Computed values

Task: estimate the r²SCAN result for InHf4C3 (No. 194).
Answer: volume 15.1 Å³ per atom

In the lab, GaMn3N (Pm-3m) shows a volume of 11.85 Å³/atom (diffraction).
Q: What does revTPSS give for GaMn3N (No. 166)?
A: The volume is 10.8 Å³ per atom.

Task: estimate the r2SCAN+rVV10 result for AuGa3N20O56 (No. 5).
Answer: volume 12.1 Å³ per atom

Q: What does r²SCAN give for YInB2O6 (No. 148)?
A: The volume is 11.2 Å³ per atom.

Q: What does r2SCAN+D4 give for AlGeSe3 (No. 162)?
A: The volume is 23.6 Å³ per atom.

Task: estimate the r²SCAN result for In28Ga3BO48 (P-1).
Answer: volume 12.8 Å³ per atom

Q: What does HSE give for ScTlS2 (No. 166)?
A: The volume is 23.3 Å³ per atom.

Task: estimate the r²SCAN result for Rh17V36GeC18 (No. 187).
Answer: volume 11.4 Å³ per atom

Task: estimate the r2SCAN+rVV10 result for In2AsP (P-4m2).
Answer: volume 26.8 Å³ per atom

In the lab, Ga5Gd3O12 (Ia-3d) shows a volume of 11.87 Å³/atom (diffraction).
Task: estimate the HSE result for Ga5Gd3O12 garnet.
Answer: volume 11.8 Å³ per atom

Task: estimate the r²SCAN result for Yb3Ge5 (P-62m).
Answer: volume 21.4 Å³ per atom

Q: What does DFT-LDA give for Sc6N5 (No. 12)?
A: The volume is 12.0 Å³ per atom.

Q: What does r²SCAN give for Au2NaRb2 (No. 71)?
A: The volume is 36.2 Å³ per atom.

Experimentally, Ag2BaGeS4 (I-42m) has a volume of 23.36 Å³/atom (diffraction).
Q: What does r²SCAN give for Ag2BaGeS4 (No. 121)?
A: The volume is 23.7 Å³ per atom.

Task: estimate the r2SCAN+rVV10 result for U3K2Te4O18 (No. 2).
Answer: volume 15.5 Å³ per atom

Task: estimate the r2SCANh result for Ag8ZnAl7O16 (P-3m1).
Answer: volume 11.1 Å³ per atom

Task: estimate the r2SCAN+U result for Ni16Si15CO48 (No. 1).
Answer: volume 10.6 Å³ per atom

As measured, Sc2Si2O7 (C2/m) has a volume of 11.47 Å³/atom (diffraction).
Q: What does HSE give for thortveitite (Sc2Si2O7) (C2/m)?
A: The volume is 11.5 Å³ per atom.

Q: What does r²SCAN give for Nb2RaO6 (No. 14)?
A: The volume is 14.4 Å³ per atom.

Task: estimate the r2SCAN+rVV10 result for Y3AlN2 (P63/mmc).
Answer: volume 18.3 Å³ per atom

In experiments on Al4C3 (R-3m), the volume is 11.42 Å³/atom (diffraction).
Task: estimate the r2SCAN+D4 result for rhombohedral Al4C3 (No. 166).
Answer: volume 11.4 Å³ per atom

Task: estimate the r²SCAN result for Pt17La27Si (No. 1).
Answer: volume 28.0 Å³ per atom

Task: estimate the r2SCANh result for SnBe15Se8S8 (No. 42).
Answer: volume 16.6 Å³ per atom

Task: estimate the r²SCAN result for Ga2Ba4NaB8O18Br3 (No. 102).
Answer: volume 14.4 Å³ per atom